Task: estimate the MS1 result for the (100) facet of MgCu2SiS4 (I-42m) (slab thickness = 13.4 Å).
Answer: conduction band minimum below the vacuum level 4.29 eV

Task: estimate the vdW-DF-C09 result for the (010) facet of Na2CrF4 (P21/c) (slab thickness = 14.0 Å).
Answer: conduction band minimum below the vacuum level 1.46 eV

Q: What does LDA give for a silicon-for-phosphorus substitution (Si_P) in a sheet of GeP (on 1 of 18 sublattice sites)?
A: The conduction band minimum below the vacuum level is 5.36 eV.

Task: estimate the PBEsol result for the (010) facet of Be2CdSe3 (Fdd2) (slab thickness = 17.4 Å).
Answer: conduction band minimum below the vacuum level 3.36 eV

Q: What does HISS+SOC give for a sheet of HfSn2S2Se4 (C2/m) (2 layers)?
A: The conduction band minimum below the vacuum level is 5.41 eV.

Q: What does rVV10 give for a 2D form of Sr2TeBr2 (R-3m) (1 monolayer)?
A: The conduction band minimum below the vacuum level is 3.10 eV.

Q: What does r2SCAN give for the (010) facet of K2AgAuS2 (C2/m) (slab thickness = 12.6 Å)?
A: The conduction band minimum below the vacuum level is 2.29 eV.

Q: What does HSE06 give for the (110) facet of Ag2PdO2 (C2/m) (slab thickness = 5.6 Å)?
A: The conduction band minimum below the vacuum level is 4.97 eV.

Task: estimate the HSE06 result for the (001) facet of IrNiO4 (P2/c) (slab thickness = 7.5 Å) (remark: doubtful).
Answer: conduction band minimum below the vacuum level 5.97 eV

Task: estimate the HISS result for the (11-20) facet of Na4CdAs2 (R-3m) (slab thickness = 10.2 Å).
Answer: conduction band minimum below the vacuum level 2.81 eV

Task: estimate the r2SCAN+D3(BJ)-ATM result for the (001) facet of Ba2In2O5 (C2/m) (slab thickness = 5.9 Å).
Answer: conduction band minimum below the vacuum level 3.41 eV

Task: estimate the HISS result for an iridium-for-rhodium substitution (Ir_Rh) in a sheet of RhSbS3 (on 1 of 8 sublattice sites).
Answer: conduction band minimum below the vacuum level 4.46 eV

Task: estimate the PBEsol result for the (010) facet of PbSnSSe (Cm) (slab thickness = 6.3 Å).
Answer: conduction band minimum below the vacuum level 4.03 eV

Task: estimate the r2SCAN+rVV10 result for the (010) facet of Sc2InN3 (C2/c) (slab thickness = 14.4 Å).
Answer: conduction band minimum below the vacuum level 3.64 eV

Task: estimate the LDA result for the (001) surface of LiCaAs (Pnma) (7.8 Å film).
Answer: conduction band minimum below the vacuum level 2.20 eV

Task: estimate the AM05 result for the (010) surface of Ga4P3Sb (Cm) (7.9 Å film).
Answer: conduction band minimum below the vacuum level 3.84 eV

Q: What does LDA give for a 2D form of ordered Sb2S1.5Se1.5 (Pmc21) (2-layer stack) (remark: doubtful)?
A: The conduction band minimum below the vacuum level is 4.75 eV.

Task: estimate the r2SCAN+rVV10 result for the (10-10) facet of CdCo2F6 (P-31m) (slab thickness = 9.0 Å).
Answer: conduction band minimum below the vacuum level 4.16 eV

Task: estimate the TASK result for the (110) facet of CdSiSb2 (I-42d) (slab thickness = 6.7 Å).
Answer: conduction band minimum below the vacuum level 4.46 eV

Q: What does r2SCAN+D4+SOC give for the (010) facet of ordered Mg0.5Cd0.5Te (C2/m) (slab thickness = 4.2 Å)?
A: The conduction band minimum below the vacuum level is 3.78 eV.

Task: estimate the r2SCAN+D3(BJ)-ATM result for the (001) surface of CaCuO2 (Cmcm) (7.7 Å film).
Answer: conduction band minimum below the vacuum level 3.64 eV

Task: estimate the PBEsol result for the (110) facet of antifluorite Li2S (Fm-3m) (slab thickness = 12.0 Å).
Answer: conduction band minimum below the vacuum level 1.92 eV

Q: What does r2SCAN give for a selenium-for-sulfur substitution (Se_S) (site 2 of 3) in a sheet of ordered WS1.5Te0.5 (Se doping level: 16.7%) (remark: doubtful)?
A: The conduction band minimum below the vacuum level is 4.41 eV.

Task: estimate the r2SCAN+rVV10 result for the (11-20) facet of CrAlF6 (R-3) (slab thickness = 9.9 Å).
Answer: conduction band minimum below the vacuum level 6.29 eV

Q: What does PBEsol+D3(BJ) give for a sheet of BiSeI (P21/m) (3 layers)?
A: The conduction band minimum below the vacuum level is 4.72 eV.
In the lab, BiSeI (Pnma) shows an electron affinity of 4.1 eV (film, UPS ionisation energy minus the measured optical gap).

Q: What does LDA give for the (100) facet of ordered Ga0.4Al0.6Sb (I-4m2) (slab thickness = 6.5 Å)?
A: The conduction band minimum below the vacuum level is 4.90 eV.

Task: estimate the vdW-DF-cx result for a 2D form of ordered WS1.5Se0.5 (P21/m) (1 monolayer) (remark: doubtful).
Answer: conduction band minimum below the vacuum level 4.00 eV

Task: estimate the HISS result for the (010) facet of Mg2CdTe3 (Cc) (slab thickness = 20.5 Å).
Answer: conduction band minimum below the vacuum level 3.36 eV

Task: estimate the PBEsol result for the (10-10) facet of InSbSe2 (R-3m) (slab thickness = 12.0 Å).
Answer: conduction band minimum below the vacuum level 4.27 eV

Task: estimate the HSEsol result for the (11-20) facet of KAgF6 (R-3m) (slab thickness = 11.5 Å).
Answer: conduction band minimum below the vacuum level 7.95 eV

Task: estimate the HSE12 result for a 2D form of SrCdAsI (R-3m) (1 monolayer).
Answer: conduction band minimum below the vacuum level 4.38 eV

Task: estimate the PBEsol result for the (100) facet of MgZn5O6 (C2/m) (slab thickness = 12.8 Å).
Answer: conduction band minimum below the vacuum level 4.13 eV